MgErIr4 (F-43m)
functional: MACE-MPA-0 (machine-learned potential)
bulk elastic modulus: 204 GPa

Hf3Pd5 (P4/mmm)
functional: PET-OMAD-S (machine-learned potential)
bulk elastic modulus: 160 GPa

GaAl2Sb3 (P3m1)
functional: PET-OMat-S (machine-learned potential)
bulk elastic modulus: 48 GPa

Na2AlCoO4 (P2/m)
functional: MACE-MPA-0 (machine-learned potential)
bulk elastic modulus: 91 GPa

Sr2ZnPBi (Cmc2_1)
functional: PET-MAD-S 1.6+D3(BJ) (machine-learned potential)
bulk elastic modulus: 43 GPa

Ni5Cu3 (Cmmm)
functional: MACE-MPA-0 (machine-learned potential)
bulk elastic modulus: 168 GPa

Sn3P4 (P-43m)
functional: r2SCAN
bulk elastic modulus: 48 GPa

BAl3P3As (P3m1)
functional: r2SCAN
bulk elastic modulus: 93 GPa

alpha-PbO2-type GeO2
functional: PET-OMAD-S (machine-learned potential)
bulk elastic modulus: 236 GPa
experimental value: bulk modulus = 256 GPa (powder, diamond-anvil X-ray diffraction)

Pd3Cu2In2 (C2/m)
functional: PET-OMat-S (machine-learned potential)
bulk elastic modulus: 126 GPa

AgSeO3 (P21/m)
functional: PBEsol
bulk elastic modulus: 84 GPa

TiTa2Mo (F-43m)
functional: EAM (force field)
bulk elastic modulus: 185 GPa

Mg2Cd3SSe4 (Imm2)
functional: PET-MAD-S 1.6+D3(BJ) (machine-learned potential)
bulk elastic modulus: 52 GPa

Sr2ScIn3O8 (R-3m)
functional: MACE-MPA-0 (machine-learned potential)
bulk elastic modulus: 116 GPa

MgSiS3 (C2/c)
functional: SevenNet-l3i5 (machine-learned potential)
bulk elastic modulus: 48 GPa

Mg2NiSe4 (Imma)
functional: PET-OMAD-S (machine-learned potential)
bulk elastic modulus: 58 GPa